Calculations on rhombohedral BiSb₃SeTe₅ (R3m, No. 160) (-1.5% [11̄00] uniaxial strain) with PBE+D3(BJ) yield a length of lattice vector a of 4.218 Å, a c-axis lattice parameter of 59.56 Å, a density ρ of 6.945 g/cc, an average nearest-neighbor distance of 2.998 Å, a distance from antimony to the closest atom in its first coordination shell of 2.828 Å and a maximum first-shell Sb–neighbour separation r_max of 3.165 Å. Calculations on CuBiF4 (Cmmm) with PBE yield a lowest zone-center optical phonon frequency (negative if imaginary) of -70.78 cm⁻¹. Calculations on tetragonal ordered Hf₀.₅Zr₀.₅O₂ (I4₁/a, No. 88) with LDA yield an average volume per atom of 10.7 Å3/atom. Calculations on tetragonal ordered In₀.₅Al₀.₅P (P4̄m2, No. 115) with MACE-MPA-0 (machine-learned potential) (remark: without LO-TO splitting) yield a highest Γ-point phonon frequency of 392 cm⁻¹. Calculations on tetragonal ordered W₀.₅Mo₀.₅O₃ (P4mm, No. 99) ((001)-plane biaxial strain: -0.5%) with PBE yield an average volume per atom of 14.4 Å3/atom. With GFN1-xTB (tight binding), we obtain for orthorhombic ordered AgCl₀.₅Br₀.₅ (Imma, No. 74) (+3.6% biaxial strain parallel to (001), zero out-of-plane strain) a strain energy of 20.45 meV/atom and a mean in-plane stress (negative in compression) of 3.548 GPa. With PBEsol+SOC, we obtain for a 2D form of hafnium niobium selenide HfNbSe₄ (in-plane uniaxial ε = -0.5%, ⊥ shortest lattice translation) an E_vac − E_F of 5.01 eV. With PET-OMat-S (machine-learned potential), we obtain for Co3PdSi4 (R3) a bulk modulus K of 199 GPa. With PBE, we obtain for tetragonal CaTiO₃ perovskite ((001)-plane biaxial strain: -1%) a strain energy of 2.253 meV/atom and a mean in-plane stress (negative in compression) of -3.101 GPa. With LDA (VWN), we obtain for orthorhombic lithium lanthanum tin phosphide LiLaSnP₂ (Pmmm, No. 47) a density of states within about 0.2 eV of the Fermi energy of 0.300 states/eV per atom. Calculations on rhombohedral ordered PbS₀.₅Se₀.₅ (R3̄m, No. 166) ((0001)-plane biaxial strain: +1.5%) with PET-MAD-S 1.6 (machine-learned potential) yield an average volume per atom of 28.5 Å3/atom. Calculations on a 2D form of ordered SnS₁.₅Se₀.₅ with r2SCAN+rVV10 (remark: doubtful: it includes the strain energy of another functional's geometry) yield a ΔH_f of -0.47 eV/atom. Calculations on 4H-SiC (P63mc) (+2.4% uniaxial strain along [1-100], other dimensions held) with PBEsol yield a strain energy of 8.942 meV/atom and a uniaxial stress σ (positive in tension) of 11.36 GPa. Calculations on tetragonal ordered Sn₀.₅Ge₀.₅Te (P4/mmm, No. 123) with PBEsol yield a length of lattice vector a of 4.313 Å, a c-axis lattice parameter of 6.101 Å, a density ρ of 6.534 g/cc and an average nearest-neighbor distance of 3.050 Å. Calculations on a 2D form of molybdenum rhenium sulfide MoReS₄ with r²SCAN yield an E_vac − E_F of 4.48 eV. Calculations on B2 W₀.₅Mo₀.₅ (Pm3̄m, No. 221) (-4.5% strain along [111], no Poisson relaxation) with PBEsol yield a lowest zone-center optical phonon frequency (negative if imaginary) of 195.4 cm⁻¹. Calculations on Heusler TiCo2Sn (Fm-3m) with r²SCAN yield an average volume per atom of 13.9 Å3/atom. In the lab, it shows a volume of 14.02 Å³/atom (diffraction). With rev-vdW-DF2, we obtain for orthorhombic BPS₄ (I222, No. 23) (+3.6% biaxial strain parallel to (001), zero out-of-plane strain) (remark: without LO-TO splitting) a highest Γ-point phonon frequency of 683 cm⁻¹. Calculations on trigonal yttrium gallium aluminum nitride YGaAl₂N₄ (P3m1, No. 156) (-2% [0001] uniaxial strain) with PET-OMat-S+D3(BJ) (machine-learned potential) yield an average volume per atom of 12.3 Å3/atom. Calculations on tetragonal ordered AlP₀.₂₅As₀.₅Sb₀.₂₅ (I4̄2m, No. 121) with PBEsol yield a lowest zone-center optical phonon frequency (negative if imaginary) of 84.31 cm⁻¹. Calculations on Ga2NP (Amm2) with r2SCAN+rVV10 yield a ΔH_f of 0.03 eV/atom. Calculations on a 2D form of Bi₂GaSbTe₆ with r²SCAN yield an average nearest-neighbor distance of 2.912 Å, a z_max − z_min of the atomic positions of 7.641 Å, a length of lattice vector a of 4.238 Å, a unit cell dimension b of 7.534 Å and a ⟨d⟩ from the Ga site to its 6 NNs of 3.015 Å. With rev-vdW-DF2, we obtain for hexagonal tantalum molybdenum selenide TaMoSe₄ (P6̄m2, No. 187) (fixed TaMoS₄ cell) a density of states within about 0.2 eV of the Fermi energy of 0.476 states/eV per atom. Calculations on A15 V₃Pb (Pm3̄n, No. 223) with PBE yield a density of states within about 0.2 eV of the Fermi energy of 1.378 states/eV per atom.